First-principles data

Q: What does r²SCAN+rVV10, from the optical spectrum give for SrAu4Zn2 (I4/mmm)?
A: The ħω_p (Drude) is 5.48 eV.

Task: estimate the HSE06 result for Ga2ICl7 (C2).
Answer: calculated energy gap 3.15 eV

Q: What does r²SCAN give for Nb4Re3Sn (Im-3m)?
A: The calculated energy gap is 0.00 eV.

Q: What does r²SCAN+rVV10 give for KMgP (P4/nmm)?
A: The E_form is -0.82 eV per atom.

Q: What does anisotropic Eliashberg theory in r²SCAN give for ReZn (P-6m2)?
A: The anisotropic Migdal–Eliashberg critical temperature Tc calculated with r²SCAN is 6.7 K.

Task: estimate the r²SCAN+U result for O2-LiCoO2.
Answer: ε(0) 11.9

Q: What does r²SCAN+rVV10 give for orthorhombic SnSe (Pnma)?
A: The cell volume per atom is 26.9 A^3/atom.
Experiment gives SnSe (Fm-3m) a volume of 27.27 Å³/atom (diffraction).

Q: What does r²SCAN+rVV10 give for LiAgAs2Te4 (C2/m)?
A: The E_form is -0.20 eV per atom.

Task: estimate the the Bethe-Salpeter equation (on r²SCAN's bands) result for Hg2Zn2(SO4)3 (Cmcm).
Answer: lowest singlet exciton binding energy from the Bethe–Salpeter equation 0.513 eV

Q: What does r²SCAN+rVV10 give for γ-CuBr (F-43m)?
A: The E_form is -0.30 eV per atom.
Measurements on CuBr (F-43m) find a formation enthalpy of -105 kJ/mol (single crystal, 298.15 K).

Q: What does r²SCAN+rVV10 give for Na2CaTeBr2 (I4/mmm)?
A: The cell volume per atom is 28.6 A^3/atom.

Task: estimate the r²SCAN result for SrPt3P (P4/nmm).
Answer: ρph(300 K) along the best-conducting direction (r2SCAN) 148.27 uOhm cm, maximum-to-minimum directional resistivity ratio from the r²SCAN functional 1.35, phonon-limited resistivity at 77 K from the Ziman formula (r2SCAN) 43.69 uOhm cm, temperature coefficient of resistivity (TCR) due to electron-phonon scattering at room temperature, calculated with r2SCAN 0.337 % per K, electron transport lifetime τtr at room temperature (Drude model, r2SCAN) 2.0 fs and plasma energy ħω_p (r2SCAN) 3.69 eV

Q: What does a learned potential, at 300 K with vibrations, on a structure that the potential relaxed and DFT didn't give for Li3In (Fm-3m)?
A: The MLIP atomic volume at room temperature with phonon contributions is 18.64 A^3/atom.

Q: What does r²SCAN give for Hf2CN (R-3m)?
A: The ρ(300 K) is 10.9 uOhm cm.

Q: What does PBE give for ThBeB (P-6m2)?
A: The E_form is -0.20 eV per atom.

Q: What does HSE06 give for Ag3I5 (C2)?
A: The calculated min. direct gap is 1.99 eV.